{"compound": "L12 CrPt₃", "space_group": "Pm3̄m", "system": "substitutional Zr impurity at the Pt site (Zr_{Pt}), 1 in 24", "method": "PBEsol", "remark": "doubtful", "total magnetic moment per cell [Bohr magnetons]": 22.9}
{"compound": "NaPoSe₂", "space_group": "I4₁/amd", "system": "(1 0 1)-oriented surface, 5.3 Å film", "method": "r²SCAN", "electronic density of states near the Fermi level (within about 0.2 eV) [states/eV per atom]": 0.380}
{"compound": "CaGa₃Al", "space_group": "I4mm", "system": "(1 0 0)-oriented surface, 8.6 Å film", "method": "r²SCAN+SOC", "work function φ [eV]": 4.03}
{"compound": "BaPtAs2O8", "space_group": "C2/m", "system": "Sn substituting for As, 1 in 6", "method": "HSE06", "remark": "doubtful: two programs disagree under PBEsol", "ΔE_sub [eV]": 2.44}
{"compound": "LaGaSe₂", "space_group": "C2", "system": "neutral Ga vacancy (V_{Ga}), 32-atom cell, from the pure elements", "method": "optPBE-vdW", "remark": "doubtful: it includes the strain energy of another functional's geometry", "formation energy E_f [eV]": 0.70}
{"compound": "Ga2TeSe", "space_group": "P-1", "system": "Cd substituting for Ga (site 3 of 4), 1 in 16", "method": "vdW-DF-cx", "remark": "doubtful", "total magnetic moment per cell [Bohr magnetons]": 0.000, "largest local spin magnetic moment μ_spin [Bohr magnetons]": 0.000}
{"compound": "orthorhombic perovskite SmScO₃", "method": "r²SCAN", "volume per atom [Å^3/atom]": 12.7, "expt.": "volume = 12.70 Å³/atom (diffraction)"}
{"compound": "Co₄NiAg₃", "space_group": "Cmmm", "method": "HSE06", "largest local spin magnetic moment μ_spin [Bohr magnetons]": 2.228}
{"compound": "Ra₂LuMoO₆", "space_group": "Fm3̄m", "method": "r²SCAN", "lattice parameter a [Å]": 8.405}
{"compound": "GdZnAsO", "space_group": "P4/nmm", "system": "(1 0 0)-oriented surface, 7.9 Å film", "method": "HSEsol", "largest local spin magnetic moment μ_spin [Bohr magnetons]": 6.860}
{"compound": "Ti₂PtAl₃", "space_group": "P6₃/mmc", "method": "HSE06", "magnetic moment per atom [μ_B/atom]": 0.50}
{"compound": "Rh₂AgGa₂", "space_group": "P4/mbm", "method": "HSE06", "electronic density of states near the Fermi level (within about 0.2 eV) [states/eV per atom]": 0.298}
{"compound": "alpha-PbO2-type GeO₂", "method": "LDA", "calculated largest energy gap near the Fermi level [eV]": 2.128, "calculated electronic gap between occupied and empty levels [eV]": 2.128, "expt.": "GeO2 (rutile, P42/mnm): band gap = 4.68 eV"}
{"compound": "ScNbGe", "space_group": "I4/mmm", "method": "HSE12", "electronic density of states near the Fermi level (within about 0.2 eV) [states/eV per atom]": 0.611}
{"compound": "Sc₃CuO", "space_group": "Cmcm", "system": "(1 1 0)-oriented surface, 9.4 Å film", "method": "PBEsol", "surface energy γ [J/m^2]": 1.54}
{"compound": "ZrTaCSn", "space_group": "P-3m1", "method": "PET-OMAD-S (machine-learned potential)", "bulk elastic modulus [GPa]": 147}